| compound | symmetry | experiment | method | atomic volume [Å^3/atom] |
|---|---|---|---|---|
| Be7BP3 | R3m | - | r2SCAN+rVV10 | 11.1 |
| actinium(III) iodide | P63/m | - | GGA-PBEsol | 40.5 |
| U3Si | I4/mcm | volume 19.77 Å³/atom (diffraction) | GGA-PBE | 19.2 |
| zirconium(IV) oxide | I4/m | ZrO2 (P21/c): volume 11.70 Å³/atom (diffraction) | GGA-PBE | 16.5 |
| BaNi(CO3)2 | R-3c | - | r2SCAN meta-GGA | 12.2 |
| C5H2N3Cl | P1 | - | r2SCAN+D4 | 12.8 |
| KBF2(OH)2 | P212121 | - | r2SCAN+rVV10 | 11.0 |
| HgTiO3 | R-3c | - | r2SCAN meta-GGA | 11.4 |
| Sr3Mn2N4 | C2 | - | r2SCAN+rVV10 | 15.2 |
| BiCmCl6 | P-3 | - | r2SCAN+rVV10 | 24.8 |
| VCo2 | Pnma | - | GGA-PBEsol | 10.8 |
| TaVH2Se4 | Pm | - | r2SCAN+rVV10 | 16.1 |